Simulation summary

| formula | symmetry | system | experiment | theory | remark | result |
|---|---|---|---|---|---|---|
| strontium peroxide | Cmcm, No. 63 | - | - | GAM | - | static dielectric constant 7.2 |
| BePb3Sn2Te6 | C2/m | - | - | PET-OMAD-S (machine-learned potential) | - | average volume per atom 30.1 Å³/atom |
| ordered Zr0.5Ti0.5Te2 | P2/m, No. 10 | [010], [100] shear strain component = +3.6% | - | HSE06+D3(BJ) | - | ΔE vs. the undeformed cell 3.538 meV/atom; shear stress σ_s 1.155 GPa |
| Au5Pd | P4/mmm, No. 123 | - | - | r²SCAN+rVV10 | - | average volume per atom 16.8 Å³/atom |
| Cr3Si-type Nb3Rh | - | (111) in-plane biaxial strain of -2% | unstrained Nb3Rh (Pm-3n): volume 16.73 Å³/atom (diffraction) | HSE06 | - | average volume per atom 16.5 Å³/atom |
| Al4BiNP2 | P-4m2, No. 115 | - | - | BEEF-vdW | - | average volume per atom 20.0 Å³/atom |
| ordered Sc0.5Ga0.5N | Pmn21, No. 31 | using the ScInN2 cell parameters | - | HSE06 | - | calculated minimum direct band gap 2.980 eV |
| ordered Sc0.2Ga0.4Al0.4N | R3m, No. 160 | (0001) in-plane biaxial strain of +0.5% | - | r2SCAN | - | wavenumber of the lowest-lying optical phonon at the Brillouin zone centre (negative if imaginary) 67.72 cm⁻¹ |
| SrB2O4 | Cccm | - | - | HSE06 | - | incompressibility 101 GPa |
| Pt3Rh | Pm-3m | at 6 GPa | - | PBEsol | without LO-TO splitting | ω_max(Γ) 222 cm⁻¹ |
| Ba2CuNPt | P4/mmm, No. 123 | - | - | HSEsol | - | calculated band-gap energy 0.00 eV |
| AlNiPtZn | I-4m2, No. 119 | - | - | HSE06 | - | calculated band-gap energy 0.00 eV |
| Heusler Co2MnSi | - | (001) in-plane biaxial strain of -0.5% | - | PET-OMat-S (machine-learned potential) | - | ΔE vs. the undeformed cell 0.441 meV/atom; mean in-plane stress σ_∥ (positive = tensile) -1.206 GPa |
| tetragonal WO3 | P4/ncc | -1% biaxial strain in the (001) plane | unstrained WO3 (P4/ncc): volume 13.74 Å³/atom (diffraction) | MACE-MPA-0 (machine-learned potential) | - | average volume per atom 14.1 Å³/atom |
| ordered W0.5Mo0.5C | P-6, No. 174 | - | - | r²SCAN+SOC | - | density of electronic states g(E) within roughly 0.4 eV on either side of the Fermi level 0.206 states/eV per atom |
| β-magnesium silver antimonide | - | (100) in-plane biaxial strain of +1.5% | unstrained MgAgSb (I-4c2): volume 22.27 Å³/atom (diffraction) | optB88-vdW | - | average volume per atom 22.9 Å³/atom |
| ordered Cd0.4Mg0.6S0.4Te0.6 | R3m, No. 160 | (0001) in-plane biaxial strain of +2% | - | HSE06 | - | out-of-plane strain normal to (0001) -1.494 % |
| ordered Mg0.25Cd0.75F2 | Immm, No. 71 | - | - | r2SCAN | - | E_f -2.78 eV atom⁻¹ |
| Co3NiRh2 | C2/m, No. 12 | +1% [001] uniaxial strain | - | HSE12s | - | average volume per atom 13.5 Å³/atom |
| ZrTi2VGe2 | P4mm | - | - | PBEsol | - | density of electronic states g(E) within roughly 0.2 eV on either side of the Fermi level 0.900 states/eV per atom; Voigt–Reuss–Hill shear modulus 53.16 GPa; E_Hill 141.9 GPa; c11 176.3 GPa; c12 142.5 GPa; c13 93.11 GPa |
| ordered InP0.5As0.25Sb0.25 | I-42m, No. 121 | - | - | revM11 | - | calculated minimum direct band gap 4.403 eV |
| Mg2PbSiPAs3 | P1 | - | - | PET-OMAD-S (machine-learned potential) | without LO-TO splitting | ω_max(Γ) 436 cm⁻¹ |
| GaSiTa4 | I422, No. 97 | - | - | HISS | - | calculated band-gap energy 0.00 eV |
| Ge2Mo5V | P-4m2, No. 115 | - | - | HSE06 | - | average volume per atom 14.5 Å³/atom |
| CCdY3 | Pm-3m, No. 221 | - | - | MACE-MPA-0 (machine-learned potential) | - | Voigt–Reuss–Hill shear modulus 42.68 GPa; E_Hill 107.0 GPa; c11 128.9 GPa; c12 44.08 GPa; c44 42.88 GPa; polycrystalline Poisson's ratio ν (Hill average) 0.254 |
| F6NaRu | R-3, No. 148 | (0001) in-plane biaxial strain of +1% | - | PBEsol | doubtful: it relaxed to a cell whose proportions differ from the given one's by over 8%; without LO-TO splitting | ω_max(Γ) 652 cm⁻¹ |
| BiGa2Rh4SbTa4 | I-4, No. 82 | - | - | B3LYP | - | calculated band-gap energy 1.69 eV |
| potassium calcium bromide | Cmcm, No. 63 | (001) in-plane biaxial strain of -2.25% | - | HSE06 | - | calculated minimum direct band gap 5.715 eV; ΔE vs. the undeformed cell 3.809 meV/atom; mean in-plane stress σ_∥ (positive = tensile) -0.850 GPa |
| In2Pd | I4/mcm, No. 140 | - | - | HSE12 | doubtful: differences from other cells or methods may come from unequal k-meshes, smearings or other settings; without LO-TO splitting | ω_max(Γ) 194 cm⁻¹ |
| PdZn | C2/m, No. 12 | - | PdZn (P4/mmm): volume 14.06 Å³/atom (diffraction) | r2SCAN | - | average volume per atom 14.1 Å³/atom |
| C4MoNb7 | P3m1, No. 156 | - | - | SG4 | - | calculated band-gap energy 0.00 eV |
| GaNbO6Sr2 | I4/m, No. 87 | - | - | LDA | doubtful | CBM effective mass 1.42 mₑ |